Formula; Space group; Case; Functional; Remark; Ionization energy [eV]; experiment
Ga2 N5 Sc3; C2/m, No. 12; (100) slab, 9.0 Å slab; PBEsol; -; 4.36; -
Pb2 Se3 Sn1; Immm, No. 71; (100) slab, 4.3 Å slab; RPBE; -; 4.41; -
S2 W1; P6_3/mmc, No. 194; freestanding sheet, 1L; r2SCAN; -; 5.86; S2 W1 (R3m): ionisation energy = 5.74 eV (film, 1 layer)
Ga1 In1 S2; P3m1, No. 156; freestanding sheet, number of layers: 4; r2SCAN; doubtful; 6.53; -
Al1 N1; -; (11-20) slab, 11.0 Å slab; HSE06; -; 6.64; Al1 N1 (P63mc): ionisation energy = 9.5 eV (air-exposed epitaxial film, unchanged after sputter and anneal, synchrotron ARUPS)
Mo1 S4 W1; -; neutral W antisite on the Mo site (W_Mo) in a sheet, calculated in a cell of 36 atoms; PBE0; -; 6.65; -
WMoSe4; C2/m; sheet, 2 layers; LDA; -; 5.29; -
Mo2 S7 Se1 W2; Pm, No. 6; freestanding sheet, number of layers: 2; PBE0@PBE; doubtful; 5.59; -
Ga1 N1; -; (10-10) slab, 5.6 Å slab; r2SCAN+rVV10; -; 5.96; "Ga1 N1 (P63mc): ionisation energy = 7.5 eV (p-type; sum of electron affinity and band gap)"
Ag1 Cu1 I2; P3m1, No. 156; (11-20) slab, 8.6 Å slab; PBEsol; -; 5.02; -
Ge; -; (001) slab, H-terminated 8.5 Å slab; PBEsol; -; 4.80; -
Si3N4; -; (0001) film, about 7 Å thick; HSE06@PBE; -; 6.63; -
monoclinic Ga2O3; -; (100) slab, 17.9 Å slab; HSE06@PBE; -; 8.39; -
Sb2Se3; -; sheet; r2SCAN; -; 5.53; -
Al1 Ga1 S3; C2/m, No. 12; (001) slab, 20.3 Å slab; PBE+D3; -; 6.51; -
Bi3 Sb1 Se2 Te4; Pm, No. 6; freestanding sheet, number of layers: 2; LDA; doubtful; 5.18; -
4H-CdI2; -; freestanding sheet, number of layers: 2; LDA; -; 6.32; -
InGa5As6; Cm; (010) surface, 6.1 Å film; PBE0@PBE; -; 5.71; -
O4 Ti1 W1; Pmn2_1, No. 31; (100) slab, 5.7 Å slab; r2SCAN; -; 4.19; -
LiPbOI; C2/m; (010) surface, 8.1 Å film; r2SCAN+rVV10; -; 5.61; -
β-Y2Si2O7; C2/m; (110) surface, 10.8 Å film; HSE06@PBE; -; 7.64; -
Al3 Ga1 S2 Se2; -; freestanding sheet; HSE06@PBE; doubtful; 6.27; -
Cd3ZnO4; C2/m; (010) surface, 4.9 Å film; PBE; -; 4.92; -
Cs2TeCl6; Fm-3m; (111) surface, 17.4 Å film; PBEsol; -; 6.13; -
Hf1 O3 Zn1; R3c, No. 161; (11-20) slab, 7.9 Å slab; PBE; -; 6.15; -
zinc-blende CdS; F-43m; (110) surface, 12.5 Å film; PBEsol; -; 5.99; CdS (phase not stated): ionisation energy = 6.7 eV (single crystal, (110) face, 1x1 surface)
Ba1 F4 Sr1; R-3m, No. 166; (11-20) slab, 6.4 Å slab; revTPSS; -; 6.17; -
Cd2 Hg1 S2 Te1; P3m1, No. 156; (11-20) slab, 8.6 Å slab; PW91; -; 5.58; -
ZnCl2; R-3m; sheet, 1 layer; RPBE+D3+U; -; 7.89; -
LiBO2; P21/c; (010) surface, 4.4 Å film; r2SCAN; -; 7.78; -
KTlBr2; P-3m1; (11-20) surface, 6.8 Å film; PBE; -; 5.26; -
Hf1 O4 Zr1; Pmmn, No. 59; (010) slab, 5.4 Å slab; HSE06@PBE; -; 5.83; -